Formula  Space group  Case  Method  Remark  Result  expt.
NaMnAs  P4/nmm  -  r²SCAN+rVV10  -  theoretical density 4.20 g/cm3; atomisation energy per atom 3.22 eV atom⁻¹  density = 4.09 g/cm³ (Cu2Sb type, measured density)
Li4O(O2)  R-3m  -  derived from G₀W₀@HSE06  -  G0W0 correction to the HSE06 band gap 2.42 eV  -
Fe2Co3RuSi2  P-4m2  -  r²SCAN+rVV10  -  net magnetic moment μ 1.4 Bohr magnetons per atom  -
BaMg2Sb2  P-3m1  -  DFT (PBE)  -  calculated bandgap energy 0.9 eV  -
LiMg2NiO4  P4/mmm  -  r²SCAN+U  -  net magnetic moment μ 0.2 Bohr magnetons per atom  -
RbMnF6  P-1  -  r2SCAN meta-GGA  -  theoretical density 3.57 g/cm3; energy above the convex hull of competing phases 11 meV atom⁻¹; atomisation energy per atom 3.68 eV atom⁻¹  -
AcCdInO4  P4122  -  r2SCAN meta-GGA  -  V/N 16 Å³ per atom  -
NaTlS2  P63/mmc  -  r2SCAN meta-GGA  -  V/N 23 Å³ per atom  -
Fe4O5(OH)3  P1  -  r²SCAN+rVV10  -  net magnetic moment μ 0.0 Bohr magnetons per atom  -
Tl2CeCl6  Fm-3m  -  r2SCAN meta-GGA  -  V/N 30 Å³ per atom  -
Na2VO3  Pnma  -  r²SCAN+U  the magnetic order is undecided  maximum local magnetic moment 0.73 μB; magnetisation μ0M 0.16 T; energy change from FM to the most stable non-FM ordering 0.0 meV per magnetic atom  -
LiYCoN2  P21/c  -  r2SCAN meta-GGA  -  theoretical density 5.35 g/cm3; energy above the convex hull of competing phases 80 meV atom⁻¹; atomisation energy per atom 4.87 eV atom⁻¹  -
InAlO3  R3c  -  DFT (PBE)  -  theoretical density 5.98 g/cm3; energy above the convex hull of competing phases 68 meV atom⁻¹; atomisation energy per atom 5.22 eV atom⁻¹  -
NbBr3F6  C2  -  r²SCAN+rVV10  -  calculated bandgap energy 2.0 eV  -
K2TlAc3Se6  P-3m1  -  r²SCAN+rVV10  -  V/N 34 Å³ per atom  -
Rb2AgInBr6  I4/m  -  HSE06 hybrid DFT  -  calculated direct band gap 1.81 eV  -
Th3Ge2  P4/mbm  -  r2SCAN meta-GGA  -  V/N 27 Å³ per atom  volume = 26.51 Å³/atom (diffraction)
Cs2LiAlF6  Fm-3m  -  r2SCAN meta-GGA  -  ion-clamped dielectric constant (r²SCAN) 2.28  -
MoI3  R-3  -  r²SCAN+U+rVV10  -  E_f -0.5 eV atom⁻¹  MoI3 (phase not stated): formation enthalpy = -113 kJ/mol
Na5Cu3Au2O10  C2/m  -  r²SCAN+rVV10  -  theoretical density 5.95 g/cm3; energy above the convex hull of competing phases 14 meV atom⁻¹; atomisation energy per atom 3.78 eV atom⁻¹  -
RaCa(CO3)F2  P63/mmc  -  DFT (PBEsol)  -  net magnetic moment μ 0.0 Bohr magnetons per atom  -
NiCrF6  Pn-3  -  r²SCAN+U  -  E_f -2.5 eV atom⁻¹  -
Sc3FeAl3Si2  P-62m  spin polarization neglected  r2SCAN meta-GGA  -  B0 113 GPa  -
Li2GeO3  Aem2  -  DFT (PBE)  -  E_f -1.9 eV atom⁻¹  -
KCuSe  P63/mmc  -  r2SCAN meta-GGA  -  E_f -0.8 eV atom⁻¹  -
RbPaSe3  Pm-3m  -  DFT (PBEsol)  -  theoretical density 5.68 g/cm3  -
NbO2  P21/c  -  r²SCAN+D4  -  calculated direct band gap 0.68 eV  -
Ba2Fe4AsP3  Amm2  -  r2SCAN meta-GGA  -  net magnetic moment μ 0.0 Bohr magnetons per atom  -
Mn3Zn  Pm-3n  -  DFT (PBE)  -  E_f 0.1 eV atom⁻¹  -
K2W3O10  I4/mmm  -  r2SCAN meta-GGA  -  calculated bandgap energy 0.7 eV  -
(SBr3)(BBr4)  R3m  -  r²SCAN+D4  -  theoretical density 3.30 g/cm3; energy above the convex hull of competing phases 74 meV atom⁻¹  -
Cs2HgCdCl6  Fm-3m  -  HSE06 hybrid DFT  -  calculated direct band gap 1.74 eV  -